compound; symmetry; case; theory; volume [Å³ per atom]; observed
GaAlO3; R-3; +1.2% uniaxial strain along [0001]; PBE; 9.5; -
ZrTiO4; I-4m2; +2% biaxial strain in the (001) plane; PBE; 13.3; -
C15 V2Zr; Fd-3m, no. 227; -2.4% (001) biaxial strain; PBEsol; 15.8; unstrained V2Zr (Fd-3m): volume = 17.23 Å³/atom (diffraction)
Au6Cs4S5; P31m, no. 157; uniaxial [11-20] strain of -1%; PET-OMat-S+D3(BJ) (machine-learned potential); 32.1; unstrained Au6Cs4S5 (P31m): volume = 32.04 Å³/atom (diffraction)
GaAl2P2As; P3m1, no. 156; -; PBE+D3(BJ); 21.2; -
NiCoNbY; Amm2, no. 38; pressure: 6 GPa; PBEsol; 15.4; -
AlFeMnSb; P2_1, no. 4; uniaxial [001] strain of -1.5%; SevenNet-0 (machine-learned potential); 14.6; -
TaAlBa2Se6; P4/mmm, no. 123; -; PET-OMat-S (machine-learned potential); 26.9; -